Calculated properties

crystal; symmetry; case; functional; remark; result; observed
In2Ga4P3As3; P3m1; -; DFT (PBEsol); -; compression modulus 69 GPa; -
PbCa2Br6; C2/m; -1.2% biaxial strain in the (001) plane; RS-DDH+SOC; -; calculated energy band gap 4.60 eV; -
K2CsSb; Fm-3m; -; DFT (r2SCAN); -; E_form -0.57 eV atom⁻¹; -
NbTi3C2N2; P4mm; -; SCAN; -; mean atomic volume 10.1 Å3/atom; -
TaLiNaCsS4; I-4; at 3 GPa; AM05; -; mean atomic volume 25.0 Å3/atom; -
BaSnS2; Pm; -; PBEsol+D3; -; m_e* 0.28 m_0; -
TiGeO4; Cmmm; -; DFT (r2SCAN); -; "mean clamped-ion dielectric constant 5.380; static refractive index n(0) averaged over directions 2.319"; -
In2TaTi3; P-3m1; -; DFT (r2SCAN); -; mean atomic volume 18.3 Å3/atom; -
ordered In1.5Al0.5PN; Cmm2; -; DFT (PBEsol); -; mean density of states in a window of roughly ±0.2 eV centred on E_F 0.098 states/eV per atom; -
Fe2As2O7; C2/m; -; DFT (PBEsol); -; "longitudinal acoustic velocity (polycrystalline average) 6.168 km s⁻¹; polycrystalline shear wave velocity 2.710 km s⁻¹; θ_D from the mean sound velocity 398.7 K"; -
ordered Hf0.75Ti0.25RhAs; P-43m; -; DD-r²SCANH; -; calculated direct gap E_g,dir 1.356 eV; -
ordered Sc0.5In0.5N; Pmmn; -; PET-OMAD-S (machine-learned potential); -; "softest optical mode frequency at q = 0 (negative if unstable) 115.1 cm^-1; lattice thermal conductivity at 300 K, averaged over x, y and z 10.15 W m⁻¹ K⁻¹; average lattice thermal conductivity of the isotopically pure crystal at 300 K 10.16 W m⁻¹ K⁻¹"; -
Be2AsP7; P1; -; GW (G₀W₀@PBE); doubtful: the step to a band edge, which was taken from another method's bands, may not hold here; calculated energy band gap 0.38 eV; -
InGa4AlP6; P3m1; -; DFT (PBEsol); -; "polycrystalline shear wave velocity 3.421 km s⁻¹; θ_D from the mean sound velocity 410.2 K"; -
SrHOI; P63mc; -; DFT-LDA; -; "softest optical mode frequency at q = 0 (negative if unstable) 27.03 cm^-1; mean clamped-ion dielectric constant 3.749; static refractive index n(0) averaged over directions 1.936; birefringence (n_e − n_o) -0.018"; -
AlCo2Si; P4/mmm; -; SevenNet-0 (machine-learned potential); without LO-TO splitting; ω_max(Γ) 337 cm^-1; -
SnCu; P6/mmm; -; DFT-LDA; -; mean density of states in a window of roughly ±0.2 eV centred on E_F 0.403 states/eV per atom; -
SnP3; Pmm2; -; DFT-LDA; -; mean atomic volume 18.4 Å3/atom; SnP3 (R-3m): volume = 20.65 Å³/atom (diffraction)
Al4BAs4Sb; R3m; on the lattice of Ga4BAs4Sb; DFT (PBEsol); -; calculated energy band gap 0.00 eV; -
SnZn2SrGe; I4mm; -; PET-OMAD-S (machine-learned potential); without LO-TO splitting; ω_max(Γ) 203 cm^-1; -
Mg2Zn2SeTe3; P-4m2; on the lattice of Cd2Zn2SeTe3; MACE-MPA-0 (machine-learned potential); without LO-TO splitting; ω_max(Γ) 268 cm^-1; -
H4PbNCl3; R3; at 4 GPa; PET-MAD-S 1.6 (machine-learned potential); -; mean atomic volume 17.4 Å3/atom; -
ordered Mg0.25Hg0.25Zn0.25Cd0.25Te; Cm; -3% biaxial strain in the (010) plane; PBEsol+D3; -; "E_strained − E_unstrained 8.205 meV/atom; avg. in-plane stress (+ = tension) -1.118 GPa"; -
GaSbNP; P3m1; -; hybrid DFT (HSE06); -; compression modulus 66 GPa; -
CuNa4RbO2Se; P4/mmm; on the lattice of KNa4CuO2Se; r²SCAN+D3(BJ); -; calculated energy band gap 1.97 eV; -
Pb3SrO4; Pm-3m; -; DFT (PBEsol); -; E_form -1.45 eV atom⁻¹; -
AgPt3; I4/mmm; -; hybrid DFT (HSE06); -; "mean density of states in a window of roughly ±0.2 eV centred on E_F 0.908 states/eV per atom; mean Fermi velocity ⟨v_F⟩ 3.859 10⁵ m/s"; -
Mg3ZnO4; Pm; -; BLYP; -; mean atomic volume 12.7 Å3/atom; -
Zr2CuN; R3m; -; DFT (PBEsol); -; θ_D from the mean sound velocity 361.3 K; -
ordered Zr0.5Hf0.5GeSb; P4mm; -; DFT (PBEsol); doubtful; "ħω_p,c 2.454 eV; out-of-plane (c-axis) ρλ product 57.10 10⁻¹⁶ Ω m²"; -
PbSi2; P2/m; -; hybrid DFT (HSE06); -; calculated energy band gap 0.00 eV; -
MoP2; Cmc21; +1% biaxial strain in the (100) plane; DFT (r2SCAN); without LO-TO splitting; ω_max(Γ) 521 cm^-1; -